First-principles data

Q: What does GGA-PBEsol give for Mn4S3Se (P3m1) (on the lattice of Cd4S3Se) (remark: doubtful: the gap is so narrow that the bands may be inverted)?
A: The conduction-band effective mass is 2.00 mₑ.

Q: What does GW (G0W0 from r2SCAN) give for MgHg3S4 (C2/m)?
A: The computed band gap Eg is 1.40 eV.

Task: estimate the PET-OMAD-S (machine-learned potential) result for Ag2Pb3 (P63/mmc).
Answer: GH 9.71 GPa, Young's modulus E in the Hill approximation 27.39 GPa, elastic stiffness coefficient c11 59.12 GPa, elastic stiffness coefficient c12 46.62 GPa, elastic stiffness coefficient c13 45.19 GPa and elastic stiffness coefficient c33 69.56 GPa

Q: What does r2SCAN+D3(BJ)-ATM give for C12H8AgN5O3 (C2) (at 2 GPa)?
A: The conduction-band effective mass is 2.01 mₑ.

Task: estimate the HSE result for Ir4Fe (C2/m).
Answer: density of electronic states g(E) within roughly 0.4 eV on either side of the Fermi level 0.515 states/eV per atom and largest local magnetic moment (spin contribution) 3.557 Bohr magnetons

Q: What does r²SCAN give for InCo2Nb2 (P4/mbm) (+1.5% uniaxial deformation along [100])?
A: The density of electronic states g(E) within roughly 0.2 eV on either side of the Fermi level is 0.726 states/eV per atom, the E(ε) − E(0) is 1.710 meV per atom and the stress along the uniaxial loading direction (positive for tension) is 2.503 GPa.

Task: estimate the r2SCAN+D3(BJ) result for V2WTaS8 (Pmm2) (AFM stacking of FM (010) layers).
Answer: density of electronic states g(E) within roughly 0.4 eV on either side of the Fermi level 0.280 states/eV per atom, spin polarization around the Fermi energy -5.46 %, largest local magnetic moment (spin contribution) 1.319 Bohr magnetons and energy relative to the ferromagnetically initialized configuration 4.39 meV per V atom

Task: estimate the GAM result for SnMnSr (P4/nmm) (at 1 GPa).
Answer: volume per atom 28.9 Å³ per atom
Measurements on SnMnSr (P4/nmm) at ambient pressure find a volume of 27.89 Å³/atom (diffraction).

Q: What does PET-MAD-S 1.6 (machine-learned potential) give for Sn7Ge5C2 (Cm) (remark: without LO-TO splitting)?
A: The highest Γ-point phonon frequency is 607 cm^-1.

Task: estimate the GGA-PBEsol result for BiPd2Y (Pm-3m).
Answer: energy relative to the Fm-3m ordering 103.3 meV per atom

Q: What does r²SCAN give for BaSbAs2 (C2/m)?
A: The density of electronic states g(E) within roughly 0.2 eV on either side of the Fermi level is 0.050 states/eV per atom.

Task: estimate the GGA-PBEsol result for V2MgS4 (Pnnm).
Answer: computed band gap Eg 0.37 eV